crystal & space group & system & lab value & theory & result \\
\hline
AgRbS & P4/nmm, No. 129 & - & - & DFT-PBEsol & C33 40.71 GPa; C44 12.41 GPa; Poisson's ratio from the Hill-averaged bulk and shear moduli 0.293; longitudinal acoustic velocity (polycrystalline average) 3.136 km/s; polycrystalline shear wave velocity 1.698 km/s; θ_D^el 194.3 K \\
ordered Ga0.5Al0.5As & P3m1, No. 156 & - & - & DFT (LDA) & C33 159.2 GPa; C44 34.81 GPa \\
ordered GaP0.5As0.5 & P-4m2, No. 115 & lattice parameters set to Al2PAs values & - & DFT-r2SCAN & C33 125.3 GPa; C44 65.03 GPa; Poisson's ratio from the Hill-averaged bulk and shear moduli 0.222; longitudinal acoustic velocity (polycrystalline average) 5.569 km/s; polycrystalline shear wave velocity 3.328 km/s; θ_D^el 393.2 K \\
HfTaN & P4/nmm, No. 129 & - & - & DFT-PBE & C33 274.4 GPa; C44 52.95 GPa; Poisson's ratio from the Hill-averaged bulk and shear moduli 0.332; longitudinal acoustic velocity (polycrystalline average) 4.698 km/s; polycrystalline shear wave velocity 2.355 km/s; θ_D^el 321.6 K \\
AlSrSiH & P3m1, No. 156 & lattice parameters set to SrAlGeH values & - & DFT-r2SCAN & C33 69.56 GPa; C44 41.01 GPa; Poisson's ratio from the Hill-averaged bulk and shear moduli 0.179; longitudinal acoustic velocity (polycrystalline average) 5.998 km/s; polycrystalline shear wave velocity 3.750 km/s; θ_D^el 457.6 K \\
ScInCu2O4 & P-3m1, No. 164 & - & - & DFT-PBEsol & C33 352.8 GPa; C44 18.53 GPa; Poisson's ratio from the Hill-averaged bulk and shear moduli 0.367; longitudinal acoustic velocity (polycrystalline average) 5.988 km/s; polycrystalline shear wave velocity 2.742 km/s; θ_D^el 391.2 K \\
ZrSiO & P4/nmm, No. 129 & - & - & DFT-PBEsol & C33 427.8 GPa; C44 101.8 GPa; Poisson's ratio from the Hill-averaged bulk and shear moduli 0.237; longitudinal acoustic velocity (polycrystalline average) 7.743 km/s; polycrystalline shear wave velocity 4.547 km/s; θ_D^el 637.9 K \\
Pb3CGe2 & I-4m2, No. 119 & - & - & DFT (LDA) & C33 71.48 GPa; C44 26.72 GPa \\
GeSi5C6 & P3m1 & on the lattice of SnSi5C6 & - & DFT-PBEsol & C33 448.4 GPa; C44 145.7 GPa \\
TiCs2F6 & P-3m1, No. 164 & - & - & DFT-PBE & C33 21.72 GPa; C44 5.73 GPa; Poisson's ratio from the Hill-averaged bulk and shear moduli 0.320; longitudinal acoustic velocity (polycrystalline average) 2.620 km/s; polycrystalline shear wave velocity 1.348 km/s; θ_D^el 165.9 K \\
Cd2BaP2 & P-3m1, No. 164 & - & - & DFT-PBEsol & C33 101.4 GPa; C44 33.56 GPa; Poisson's ratio from the Hill-averaged bulk and shear moduli 0.246; longitudinal acoustic velocity (polycrystalline average) 4.359 km/s; polycrystalline shear wave velocity 2.529 km/s; θ_D^el 285.9 K \\
ordered W0.5Mo0.5Se2 & P-6m2, No. 187 & - & - & rev-vdW-DF2 & C33 50.05 GPa; C44 16.97 GPa; Poisson's ratio from the Hill-averaged bulk and shear moduli 0.207 \\
Al3PAsSb & P3m1, No. 156 & - & - & DFT (LDA) & C33 139.8 GPa; C44 32.41 GPa; Poisson's ratio from the Hill-averaged bulk and shear moduli 0.274; theoretical Vickers hardness (H_v, empirical model) 5.662 GPa; longitudinal acoustic velocity (polycrystalline average) 5.771 km/s; polycrystalline shear wave velocity 3.221 km/s \\
In4CuAg & I422, No. 97 & - & - & vdW-DF-C09 & C33 122.3 GPa; C44 18.49 GPa; Poisson's ratio from the Hill-averaged bulk and shear moduli 0.338; longitudinal acoustic velocity (polycrystalline average) 3.506 km/s; polycrystalline shear wave velocity 1.735 km/s; θ_D^el 210.8 K \\
CaGa2Se4 & I-4 & - & - & DFT-PBEsol & C33 25.65 GPa; C44 16.86 GPa; Poisson's ratio from the Hill-averaged bulk and shear moduli 0.272; longitudinal acoustic velocity (polycrystalline average) 3.261 km/s; polycrystalline shear wave velocity 1.824 km/s; θ_D^el 205.2 K \\
TiSSe & P3m1, No. 156 & lattice parameters set to HfSSe values & - & PBE+D3(BJ) & C33 11.50 GPa; C44 8.63 GPa \\
CoMnLi2P2 & P-4m2, No. 115 & - & - & DFT-PBE & C33 114.4 GPa; C44 34.21 GPa; Poisson's ratio from the Hill-averaged bulk and shear moduli 0.238; longitudinal acoustic velocity (polycrystalline average) 6.065 km/s; polycrystalline shear wave velocity 3.554 km/s; θ_D^el 493.2 K \\
NbN & I41md, No. 109 & - & - & DFT (LDA) & C33 678.8 GPa; C44 235.3 GPa \\
Y2Sc5InN8 & P4/mmm & - & - & DFT-PBEsol & C33 372.6 GPa; C44 138.1 GPa; Poisson's ratio from the Hill-averaged bulk and shear moduli 0.217; longitudinal acoustic velocity (polycrystalline average) 8.371 km/s; polycrystalline shear wave velocity 5.035 km/s; θ_D^el 720.3 K \\
Sc2AlN3 & I4/mmm, No. 139 & - & - & DFT-r2SCAN & C33 412.0 GPa; C44 194.3 GPa; Poisson's ratio from the Hill-averaged bulk and shear moduli 0.191; longitudinal acoustic velocity (polycrystalline average) 10.33 km/s; polycrystalline shear wave velocity 6.383 km/s; θ_D^el 955.6 K \\
BiLiO3 & R-3c, No. 167 & - & - & DFT-PBEsol & C33 167.9 GPa; C44 79.64 GPa \\
hexagonal diamond Si & - & - & Si (Fd-3m): Poisson's ratio = 0.22 (298 K), microindentation hardness = 1150 kgf/mm², or 11.28 GPa, longitudinal speed of sound = 8.43 km/s (approximate), transverse speed of sound = 5.39 km/s (single crystal) & DFT-PBE & C33 205.6 GPa; C44 48.70 GPa; Poisson's ratio from the Hill-averaged bulk and shear moduli 0.217; theoretical Vickers hardness (H_v, empirical model) 9.311 GPa; longitudinal acoustic velocity (polycrystalline average) 8.646 km/s; polycrystalline shear wave velocity 5.197 km/s \\
SnCO4 & I-4, No. 82 & - & - & DFT-PBE & C33 43.10 GPa; C44 21.09 GPa; Poisson's ratio from the Hill-averaged bulk and shear moduli 0.309; longitudinal acoustic velocity (polycrystalline average) 3.888 km/s; polycrystalline shear wave velocity 2.042 km/s; θ_D^el 288.2 K \\
In2GaAlO6 & P-6m2 & - & - & DFT-PBEsol & C33 298.1 GPa; C44 101.9 GPa; Poisson's ratio from the Hill-averaged bulk and shear moduli 0.310; longitudinal acoustic velocity (polycrystalline average) 6.971 km/s; polycrystalline shear wave velocity 3.656 km/s; θ_D^el 543.2 K \\
Mg3HgS2Se2 & P3m1, No. 156 & - & - & r2SCAN+D3(BJ) & C33 85.51 GPa; C44 14.82 GPa; Poisson's ratio from the Hill-averaged bulk and shear moduli 0.362; longitudinal acoustic velocity (polycrystalline average) 4.357 km/s; polycrystalline shear wave velocity 2.025 km/s; θ_D^el 232.2 K \\
defect chalcopyrite Ga2HgS4 & - & - & - & DFT-PBE & C33 55.06 GPa; C44 29.81 GPa; Poisson's ratio from the Hill-averaged bulk and shear moduli 0.258; longitudinal acoustic velocity (polycrystalline average) 3.719 km/s; polycrystalline shear wave velocity 2.123 km/s; θ_D^el 244.6 K \\
ScAsSe2Te & R3m, No. 160 & - & - & PBE+D3(BJ) & C33 67.12 GPa; C44 37.06 GPa; Poisson's ratio from the Hill-averaged bulk and shear moduli 0.218 \\
PbScLa & I4/mmm, No. 139 & - & - & DFT-PBEsol & C33 115.9 GPa; C44 12.32 GPa \\
cinnabar HgTe & P3121 & - & HgTe (F-43m): Poisson's ratio = 0.35 (290 K, Hill average from single-crystal stiffnesses), longitudinal speed of sound = 2.76 km/s (298 K), Debye temperature = 147.5 K & DFT-PBEsol & C33 56.34 GPa; C44 18.32 GPa; Poisson's ratio from the Hill-averaged bulk and shear moduli 0.296; longitudinal acoustic velocity (polycrystalline average) 2.380 km/s; polycrystalline shear wave velocity 1.282 km/s; θ_D^el 137.2 K \\
ordered Sc0.5In0.5N & P3m1, No. 156 & - & - & DFT-PBEsol & C33 157.6 GPa; C44 48.37 GPa \\
wurtzite GaP & P63mc & - & GaP (F-43m): Poisson's ratio = 0.244 (isotropic average of measured elastic constants), Knoop hardness = 950 kgf/mm² (25 g load, orientation-dependent), longitudinal speed of sound = 6.32 km/s (298 K), transverse speed of sound = 3.75 km/s & DFT-PBEsol & C33 188.7 GPa; C44 42.55 GPa; Poisson's ratio from the Hill-averaged bulk and shear moduli 0.243; theoretical Vickers hardness (H_v, empirical model) 7.933 GPa; longitudinal acoustic velocity (polycrystalline average) 6.092 km/s; polycrystalline shear wave velocity 3.551 km/s \\
GaIn2N3 & P3m1, No. 156 & - & - & DFT-r2SCAN & C33 289.8 GPa; C44 56.27 GPa; Poisson's ratio from the Hill-averaged bulk and shear moduli 0.310; theoretical Vickers hardness (H_v, empirical model) 9.982 GPa; longitudinal acoustic velocity (polycrystalline average) 6.006 km/s; polycrystalline shear wave velocity 3.149 km/s \\